DFT results

PBEsol gives MgAl2HfO6 [I-42m] a cell volume per atom of 9.3 Å³/atom. r²SCAN+SOC gives Mo₇WN₈ [No. 156] (biaxial ε_∥ = +1%, (0001) plane) a cell volume per atom of 10.2 Å³/atom. PBE gives Ni₃Pd₂Co₃ [No. 6] (biaxial ε_∥ = -1%, (001) plane) a cell volume per atom of 12.0 Å³/atom. r2SCAN gives Cs2Se3 [Cmc21] a cell volume per atom of 38.9 Å³/atom. When Cs2Se3 (Cmc21) is measured, the volume is 37.86 Å³/atom (diffraction).